Calculated properties

monoclinic ZrScV10 (C2/m) was studied in r²SCAN+SOC, where its volume equals 14.8 Å³/atom. When BaCO3 (Pnma) is measured, the volume is 15.22 Å³/atom (diffraction). Within DFT-r2SCAN, rhombohedral BaCO3 (R3m) is found to have a volume of 14.9 Å³/atom. B8 AlP was studied in DFT-r2SCAN, where its volume equals 16.0 Å³/atom. As measured, NbO (Pm-3m) has a volume of 12.44 Å³/atom (diffraction). Within DFT-PBEsol, cubic NbO (Pm-3m) is found to have a volume of 12.3 Å³/atom. Within r²SCAN-L, hexagonal Ti2VB6 (P6/mmm) is found to have a volume of 8.3 Å³/atom. Within DFT-PBEsol, monoclinic Ga2Al2P3Sb (C2) (external pressure of 6 GPa) is found to have a volume of 20.7 Å³/atom. Within DFT (LDA), tetragonal CaPtMnSi2 (I-4m2) (remark: doubtful) is found to have a volume of 15.8 Å³/atom. Within r²SCAN+D4, Ba2NF (R-3m) is found to have a volume of 22.7 Å³/atom. orthorhombic Cs2Y2MgCdSe6 (Amm2) was studied in PET-MAD-S 1.6 (machine-learned potential), where its volume equals 31.9 Å³/atom. As measured, unstrained SiO2 (P3221) has a volume of 12.54 Å³/atom (diffraction). Within Tersoff (force field), beta-cristobalite SiO2 (I-42d) (biaxially strained by +4.5% in the (100) plane) is found to have a volume of 16.7 Å³/atom. Within PET-MAD-S 1.6 (machine-learned potential), Mg2SiSn (I4/mmm) is found to have a volume of 20.1 Å³/atom. Within DFT-HSE06, tetragonal Mn3NiAs (P-4m2) is found to have a volume of 20.3 Å³/atom. tetragonal LuGeS (P4/nmm) was studied in DFT-r2SCAN, where its volume equals 19.7 Å³/atom. trigonal InGa2N2As (P3m1) (biaxially strained by +2.4% in the (10-10) plane) was studied in DFT-r2SCAN, where its volume equals 16.7 Å³/atom. In6PAs3Sb2 (P3m1) was studied in r²SCAN+D4, where its volume equals 29.9 Å³/atom. Within DFT-HSE06, orthorhombic CaYPtGa (Amm2) is found to have a volume of 24.0 Å³/atom.